Simulation summary

## chalcopyrite As₂BeSn
hybrid DFT (HSE06) results
theoretical smallest valence-to-conduction band separation at the same k-point: 1.51 eV
theoretical SOC-corrected band gap: 1.19 eV

## BNZr₂ (Cmcm), O interstitial
DFT (r2SCAN) results
O binding energy (one added atom): 3.46 eV
partial atomic volume of a single added O atom: 3.8 Å3
change in total cell magnetisation on addition of one oxygen atom: 0.00 μ_B

## O₅ScTi₂ (Cc)
r2SCAN+U results
mean atomic volume: 11 Å³ per atom

## (011̄8)-oriented Fe₆GeV surface (R3̄m), slab: large
RPBE results
E_ads of CH₃ (RPBE): 0.41 eV

## AuN₄Ti₅ (P6₃/mmc)
DFT (r2SCAN) results
total magnetic moment per atom: 0.0 μB per atom

## PbS (Cmcm)
r2SCAN+rVV10 results
interlayer sliding barrier: 1.24 meV/Å^2
sliding barrier ΔE_slide (larger value if there are two inequivalent gaps): 1.24 meV/Å^2

## NaSe₂Sm (R3̄m)
r2SCAN+rVV10 results
shear modulus of elasticity: 28 GPa
tensile modulus: 69 GPa

## Er₂Mo₃Si₄ (P2₁/c)
DFT (r2SCAN) results
bulk modulus B: 169 GPa

## Y3InO6 (Ia-3)
DFT (r2SCAN) results
shear modulus of elasticity: 60 GPa
tensile modulus: 159 GPa

## (NH₄)₂C₄O₆N₈·2H₂O (P1̄)
r2SCAN+rVV10 results
mass per unit volume: 1.81 g/cm^3
decomposition energy ΔEd (compound minus competing phases): 363 meV per atom
atomisation energy per atom: 4.19 eV/atom

## (011̄1)-oriented potassium sulfite surface (P3̄m1)
DFT (r2SCAN) results
E_surf: 0.3 J/m²

## (1 1 1̄)-oriented MgP₂ surface (C2/c)
DFT (r2SCAN) results
ionization potential: 4.4 eV

## strontium pyroantimonate (Imma)
G0W0 with spin-orbit coupling results
theoretical electronic band gap: 4.0 eV
measured: optical gap 4.3 eV (from a Tauc plot, at an unstated temperature, by diffuse reflectance, on a powder)

## Ge₄Ni₃Zr₂ (Cmce)
DFT (r2SCAN) results
mean atomic volume: 15 Å³ per atom

## Al₃MnTa₂ (R3̄m)
r2SCAN+rVV10 results
E_form: -0.4 eV/atom

## Hf₃OZn (Cmcm)
DFT (r2SCAN) results
mean atomic volume: 16 Å³ per atom

## Ca₂PbPd₂ (Immm), NM calculation
DFT (r2SCAN) results
mean atomic volume: 23 Å³ per atom

## eta2-AlCu
r2SCANh results
total magnetic moment per atom: 0.0 μB per atom

## La₃SbSe₂ (Immm)
r2SCAN+rVV10 results
mean atomic volume: 30 Å³ per atom

## ordered Ga₀.₈₇₅Al₀.₁₂₅Bi (F4̄3m)
DFT (r2SCAN) results
mean atomic volume: 32 Å³ per atom

## CdTe₃Zn₂ (Cc)
hybrid DFT (HSE06) results
theoretical smallest valence-to-conduction band separation at the same k-point: 2.01 eV

## K6Na3AlSb4 (P63/mmc)
r2SCAN+rVV10 results
shear modulus of elasticity: 12 GPa
tensile modulus: 30 GPa

## KSbO3 (Fd-3m)
hybrid DFT (HSE06) results
theoretical smallest valence-to-conduction band separation at the same k-point: 3.52 eV

## Hf₃N₂Si (P6₃/mmc)
DFT (r2SCAN) results
mass per unit volume: 12.00 g/cm^3
decomposition energy ΔEd (compound minus competing phases): 149 meV per atom
atomisation energy per atom: 7.03 eV/atom
DOS(EF): 0.27 per eV per atom